DFT results

Within PBEsol, titanium carbide (TiC₂) (P6/mmm, no. 191) (at the lattice parameters of TiB₂) is found to have a calculated energy band gap of 0.00 eV.

In experiments on AuIn2 (Fm-3m), the formation enthalpy is -18 kcal/mol, or -0.26 eV/atom (298.15 K). Within PBE, AuIn₂ intermetallic (R3m, no. 160) is found to have a formation energy from the elements of -0.10 eV per atom.

copper gallium indium oxide (Cu₂GaInO₄) (P-3m1, no. 164) was studied in PBEsol, where its CBM effective mass equals 0.46 m₀.

Within PBE, HfNbO4 (P-4m2) (-1.2% uniaxial strain along [110]) is found to have an average DOS within approximately ±0.2 eV of the Fermi level of 0.662 states/eV per atom, a strain energy of 1.814 meV atom⁻¹ and a longitudinal stress in uniaxial tension (+) or compression (−) of -4.225 GPa.

Within PBEsol, niobium sulfide (Nb₃S₄) (P6₃/m, no. 176) is found to have a cell volume per atom of 18.8 A^3/atom.

barium lead zirconium oxide (BaPbZr₂O₆) (Pmm2, no. 25) was studied in PBEsol, where its ρ_calc equals 7.093 g/cm3, its mean NN distance equals 2.169 Å, its a equals 4.160 Å, its lattice constant b equals 5.896 Å, its unit cell dimension c equals 5.946 Å and its mean bond length between the Ba site and its 5 nearest neighbours equals 2.870 Å.

Within PBE, GaIn₃P₂As₂ (Cm, no. 8) (ε_biax = +2% in the (001) plane) is found to have an a of 14.30 Å, a lattice constant b of 4.294 Å, a unit cell dimension c of 7.203 Å, a ρ_calc of 4.789 g/cm3, a mean NN distance of 2.553 Å and a min. Ga–1NN distance of 2.444 Å.

Al₂AsSb (P-4m2, no. 115) was studied in LDA, where its aggregate shear-wave velocity V_S equals 2.914 km/s and its θ_D from elastic constants equals 329.0 K.

When ZrSrO3 (Pnma) is measured, the bulk modulus is 157 GPa (powder, quoted from McKnight et al. and Knight and Bull). cubic ZrSrO₃ was studied in PBEsol, where its bulk elastic modulus equals 165 GPa.

Pt₂GeSi (Pmc2₁, no. 26) (ε_biax = -1% in the (001) plane) was studied in PBEsol, where its cell volume per atom equals 15.4 A^3/atom.

AgCuCd₂ intermetallic (P4/mmm, no. 123) was studied in PBE (remark: without LO-TO splitting), where its highest phonon wavenumber at q = 0 (without LO–TO splitting) equals 153 cm⁻¹.

Within PBE, cesium lead chloride (Cs₄PbCl₆) (R-3c, no. 167) (under biaxial strain of -2.4% in the (11-20) plane, other dimensions fixed) is found to have a mean NN distance of 3.125 Å, a min. Pb–1NN distance of 2.905 Å and a first-shell Pb bond distance (max.) of 2.917 Å.